CaCrF6 (R-3)
functional: r2SCAN
largest spin moment on one atom: 1.724 μB

InGaSb (P63/mmc)
functional: r2SCAN
remark: doubtful: the cell and its end members may not have kept one structure
energy of mixing from In2Sb and Ga2Sb in the P63/mmc structure: 8.144 meV/atom

ZrPt5 (Cmmm)
functional: EAM (force field)
bulk modulus: 171 GPa

rhombohedral B2Ba2O6Sr (R-3m, no. 166)
functional: HSE06
theoretical band gap: 5.21 eV

SrCa2Zr3N6 (C2/m)
functional: vdW-DF2
remark: doubtful
mean electron effective mass: 0.31 m_e

monoclinic B3CTi2Zr4 (C2, no. 5), using the Hf2Zr4B3C cell parameters
functional: WC
theoretical band gap: 0.00 eV

α-cristobalite GeO2 (P41212, no. 92), -1.5% (100) biaxial strain
functional: HSE06
theoretical band gap: 5.46 eV
experiment: unstrained GeO2 (rutile, P42/mnm): band gap = 4.6 eV (single crystal, spectroscopic ellipsometry)

tetragonal ordered GaAs0.25Sb0.75 (I-42m, no. 121)
functional: SevenNet-0 (machine-learned potential)
remark: without LO-TO splitting
highest zone-center phonon frequency: 188 cm-1

Ti2Ta3WC3 (P3m1)
functional: PBEsol
theoretical band gap: 0.00 eV

tetragonal Al2LaZn2 (I4/mmm, no. 139)
functional: PBEsol
formation energy: -0.46 eV/atom

trigonal AgF6GaTl2 (P-3m1, no. 164)
functional: PET-MAD-S 1.6 (machine-learned potential)
elastic constant C44: 1.93 GPa
Poisson's ratio (Hill average): 0.324

cubic FeGa (Pm-3m, no. 221)
functional: r2SCAN
volume: 12.7 Å³/atom
experiment: FeGa (R-3m): volume = 13.33 Å³/atom (diffraction)

scheelite-type BaWO4 (I41/a), +3% biaxial strain in the (001) plane
functional: PBEsol
energy relative to the unstrained cell: 9.180 meV/atom
mean in-plane stress, positive in tension: 2.817 GPa

cubic GaN3Zr4 (Pm-3m, no. 221)
functional: TM
volume: 14.0 Å³/atom

Mg2GeO4 (Cmc21)
functional: rigid-ion Morse (force field)
remark: without LO-TO splitting
highest zone-center phonon frequency: 829 cm-1
experiment: Mg2GeO4 (Fd-3m): highest zone-centre phonon = 777 cm⁻¹ (powder, Raman)

orthorhombic F5InTi (Imm2, no. 44)
functional: PBEsol
bulk modulus: 30 GPa